We ran HSE06 hybrid DFT on Ga3AlN4 (Pmn21) and found that its calculated lowest direct bandgap is 3.82 eV, its theoretical density is 5.45 g/cm³ and its E_compound − E_competing phases is 2 meV atom⁻¹. Measurements on Ga3AlN4 (alloy, P63mc) find a band gap of 3.95 eV (film, 106 nm, 300 K, spectroscopic ellipsometry).
We ran HSE06 hybrid DFT on lanthanum yttrium oxide (LaYO3) (Cm, monoclinic) and found that its calculated lowest direct bandgap is 5.28 eV and its calculated band gap with SOC is 5.06 eV.
When NbTi2Li2N5 (C2/c, monoclinic) (ISPIN = 1) is calculated with r2SCAN meta-GGA, the calculated lowest direct bandgap is 1.46 eV.
When Al2Fe4O9 (P-3c1, trigonal) is calculated with HSE06 hybrid DFT, the calculated lowest direct bandgap is 3.46 eV, the theoretical density is 4.89 g/cm³ and the E_compound − E_competing phases is 34 meV atom⁻¹.
We ran HSE06 hybrid DFT on (KrF2)2·HF (Cm, monoclinic) and found that its calculated lowest direct bandgap is 5.08 eV.
We ran HSE06 hybrid DFT on MgSO4·4H2O (P1) and found that its calculated lowest direct bandgap is 7.33 eV.
We ran HSE06 hybrid DFT on PbSn3Te4 (Pm-3m) and found that its calculated lowest direct bandgap is 0.21 eV.
When NiZnSb2O5 (P-1, triclinic) is calculated with r2SCAN+U+rVV10, the calculated lowest direct bandgap is 2.01 eV.